Computed values

* Cd2 Mg5 O7 (space group R3m): r2SCAN static dielectric constant κ 7
* I1 K2 O6 Y1 (space group Fm$\bar{3}$m), biaxial ε$_∥$ = +2%, (001) plane: DD-PBE0 calculated band gap 5.3 eV
* AgAlO2 (space group P63/mmc): WC V/N 11 Å3/atom; vs expt.: volume = 11.09 Å³/atom (diffraction)
* PbGeSnSSe2 (space group Amm2): r2SCAN ρ$_{calc}$ 6.150 g/cm^3, mean NN distance 2.700 Å, lattice parameter a 5.946 Å, b 5.922 Å, c 18.05 Å, mean bond length at the Pb site for 6-fold coordination 3.004 Å
* C2 Nb1 Ta2 (space group C2/c): PBEsol lowest zone-center optical phonon frequency (negative if imaginary) 127.2 cm⁻¹, e-ph coupling constant 0.310, electron mean free path at 300 K 8.950 nm
* Na1 Se1 Te1 Y1 (space group I2$_1$2$_1$2$_1$): PBEsol (remark: without LO-TO splitting) highest phonon wavenumber at q = 0 (without LO–TO splitting) 230 cm⁻¹
* Rh1 W4 (space group R$\bar{3}$m): optB86b-vdW enthalpy of formation 0.2 eV/atom
* C3 Sc2 Zr4 (space group C2/m): r2SCAN lowest zone-center optical phonon frequency (negative if imaginary) 151.7 cm⁻¹
* Mg4 O5 Zn1 (space group R3m): SevenNet-l3i5 (machine-learned potential) bulk modulus 118 GPa
* Ga1 In2 Sb1 Te6 (space group Pm): rVV10 density of states within about 0.2 eV of the Fermi energy 0.369 states/eV per atom
* ZrSi (space group Fm-3m): LDA V/N 19 Å3/atom; vs expt.: ZrSi (Cmcm): volume = 17.49 Å³/atom (diffraction)
* D022 VAl$_3$, biaxial ε$_∥$ = +0.5%, (110) plane: r2SCAN density of states within about 0.2 eV of the Fermi energy 0.216 states/eV per atom, mean Fermi velocity ⟨v$_F$⟩ 2.030 10⁵ m/s, energy relative to the unstrained structure 0.777 meV per atom, average in-plane stress (tensile positive) 1.696 GPa